First-principles data

Crystal & Symmetry & Case & Theory & V/N [Å^3/atom] & experiment \\
\hline
Sr2SeSO6 & Pm, no. 6 & - & SevenNet-l3i5 (machine-learned potential) & 15.5 & - \\
monoclinic chromium vanadium sulfide CrVS$_4$ & P2/m, #10 & (001) biaxial strain, ε = +2% & PBE+D3(BJ) & 16.4 & - \\
trigonal vanadium tin telluride VSnTe$_4$ & P-3m1, #164 & - & PBE+D3(BJ) & 27.2 & - \\
PdTe2 & P-3m1 & +3.6% biaxial strain in the (0001) plane & DFT (PBEsol) & 24.5 & unstrained PdTe2 (P-3m1): volume 23.90 Å³/atom (113 K, diffraction) \\